PET-OMat-S (machine-learned potential) predicts that La5NS4 (R-3m) has a volume of 23.9 Å³ per atom.

r2SCAN gives scheelite-type holmium orthovanadate a volume of 11.7 Å³ per atom. As measured, HoVO4 (I41/amd) has a volume of 13.30 Å³/atom (diffraction).

PET-MAD-S 1.6 (machine-learned potential) gives CaMgAuAl (C2/m) a volume of 22.1 Å³ per atom.

PET-OMat-S (machine-learned potential) gives CoPt$_2$Pd$_2$ (I4/mmm) a volume of 14.6 Å³ per atom.

PBEsol gives Sc$_2$CrO$_6$ (I$\bar{4}$2m) a volume of 11.4 Å³ per atom.

LDA gives PdNiSi$_2$ (P2$_1$/m) a volume of 13.0 Å³ per atom.

r2SCAN gives Pd$_5$Te (C2/m) a volume of 16.2 Å³ per atom.

r2SCAN+rVV10 predicts that CoNi2Te2 (Ibam) has a volume of 16.0 Å³ per atom.